PbGe3 [I-42d] | PBEsol | volume 27 Å3/atom
Au3Hf5 [P4/mmm] | BEEF-vdW | volume 20 Å3/atom
Sn3Pd2 [P63/mmc] | r2SCAN | volume 22 Å3/atom
Nb5Ba2O9 [P4/mmm], biaxially strained by +0.75% in the (100) plane | HSE06 | volume 13 Å3/atom; vs observed: unstrained Nb5Ba2O9 (P4/mmm): volume 13.29 Å³/atom (diffraction)
Cs2Sr2AsSb [P4mm] | r2SCAN | volume 45 Å3/atom
TiNb4C3 [P63/mmc], P = 16 GPa | PBEsol | volume 12 Å3/atom
RhCo2Nb3 [Cm], P = 3 GPa | optPBE-vdW | volume 15 Å3/atom
Hg4SnSe2Te3 [R3m] | PBEsol | volume 26 Å3/atom
HfPtSSe3 [Cm] | HSE06+D3 | volume 23 Å3/atom
PtCdLa2O6 [R-3], +2.4% [1-100] uniaxial strain | HSE06 | volume 14 Å3/atom
Zn3Li4 [P6/mmm] | WC | volume 15 Å3/atom
Kr [Fm-3m], +2% biaxial strain in the (111) plane | r²SCAN+D3(BJ) | volume 48 Å3/atom
C10H18 [P21/c] | PET-OMAD-S+D3(BJ) (machine-learned potential) | volume 7 Å3/atom; vs observed: volume 7.68 Å³/atom (100 K, diffraction)
Mg5ZnS4Te2 [P3m1] | HSE06 | volume 25 Å3/atom
Cu2W3Ta [Cmmm] | r2SCAN | volume 15 Å3/atom
Al3CuPt [Imm2] | r2SCAN | volume 14 Å3/atom